Calculated properties

hybrid DFT (HSE06) gives HgSi8S (R3m) a calculated band gap Eg of 1.27 eV.
TASK predicts that ZnAlON (Pca21) has a calculated band gap Eg of 3.57 eV.
DD-r²SCANH with spin-orbit coupling predicts that Y6TeO12 (R-3) has a calculated band gap Eg of 6.03 eV.
DFT (r2SCAN) gives Ba6Ti7Ta9O42 (P3) a calculated band gap Eg of 0.00 eV.
an optimally tuned hybrid with spin-orbit coupling predicts that YAlO3 (Pnma) has a calculated band gap Eg of 8.43 eV.
DFT (r2SCAN) predicts that ScPtCu2 (I4/mmm) has a calculated band gap Eg of 0.00 eV.
hybrid DFT (HSE06) gives cubic gallium monoarsenide a calculated band gap Eg of 1.34 eV. When GaAs (F-43m) is measured, the band gap is 1.42 eV (300 K, bulk).
G0W0 with spin-orbit coupling gives zinc-blende MgSe (F-43m) a calculated band gap Eg of 4.44 eV. When it is measured, the band gap is 4.05 eV (zinc blende, 300 K).
hybrid DFT (HSE06) predicts that NaBiTe2 (R-3m) has a calculated band gap Eg of 1.57 eV.
hybrid DFT (HSE06) predicts that BaGa2SiSe6 (P1) has a calculated band gap Eg of 3.15 eV. Experiment gives BaGa2SiSe6 (trigonal, R3) a band gap of 2.88 eV.
optB86b-vdW predicts that 2H-WSe2 (P63/mmc) has a calculated band gap Eg of 0.97 eV. As measured, it has a band gap of 1.2 eV (n-type).
hybrid DFT (HSE06) predicts that vanadium(IV) oxide(M1) (P21/c) has a calculated band gap Eg of 1.24 eV. Experimentally, it has an optical gap of 0.62 eV (monoclinic, semiconducting phase, just below the 340 K transition, optical measurements).
B3LYP gives LiSrN (P42/mmc) a calculated band gap Eg of 1.67 eV.
DFT (r2SCAN) predicts that YAlTeO6 (P-31c) has a calculated band gap Eg of 4.48 eV.
DFT (r2SCAN) gives Au5CdAl2 (Immm) a calculated band gap Eg of 0.00 eV.
hybrid DFT (HSE06) predicts that zircon-type YAsO4 (I41/amd) has a calculated band gap Eg of 6.19 eV.
hybrid DFT (HSE06) gives Ba2BiInSe5 (Cmc21) a calculated band gap Eg of 1.78 eV. When it is measured, the optical gap is 1.4 eV (powder, 298 K, diffuse reflectance).
hybrid DFT (HSE06) gives Sr2YSbO6 (Fm-3m) a calculated band gap Eg of 5.50 eV.
hybrid DFT (HSE06) predicts that dehydroxylated pyrophyllite (Al2Si4O11) (P-1) has a calculated band gap Eg of 6.12 eV.
hybrid DFT (HSE06) predicts that MgTeO4 (P2/c) has a calculated band gap Eg of 3.62 eV.
HSEsol predicts that CsErHgSe3 (Cmcm) (remark: 4f levels left out) has a calculated band gap Eg of 2.29 eV.
hybrid DFT (HSE06) gives LaZn3As3 (Pnma) a calculated band gap Eg of 0.44 eV.
G0W0 with spin-orbit coupling gives skutterudite Sn3Ir2S3 a calculated band gap Eg of 1.33 eV.
DD-r²SCANH with spin-orbit coupling gives Ta2AsS10 (P21212) a calculated band gap Eg of 2.00 eV.
hybrid DFT (HSE06) predicts that Ho3NTe3 (P21/c) (remark: 4f levels left out) has a calculated band gap Eg of 1.78 eV.
hybrid DFT (HSE06) predicts that Ba3Te2O9 (R-3c) has a calculated band gap Eg of 4.54 eV.
HSE06+D3 gives In2TiF6 (P-3m1) a calculated band gap Eg of 4.64 eV.
r²SCAN+U gives CaMnB2O5 (P21/c) a calculated band gap Eg of 3.96 eV.
DFT (r2SCAN) predicts that chalcopyrite-type BeSiP2 has a calculated band gap Eg of 1.46 eV.
DFT (LDA) gives U2Co2In (P4/mbm) a calculated band gap Eg of 0.00 eV.
hybrid DFT (HSE06) predicts that Cd2ZnSe3 (Imm2) has a calculated band gap Eg of 1.71 eV. Measurements on Cd2ZnSe3 (alloy, P63mc) find a band gap of 1.99 eV (295 K, photoluminescence).
r²SCAN+rVV10 gives ordered ZnTe0.8Se0.2 (P3m1) a calculated band gap Eg of 1.03 eV.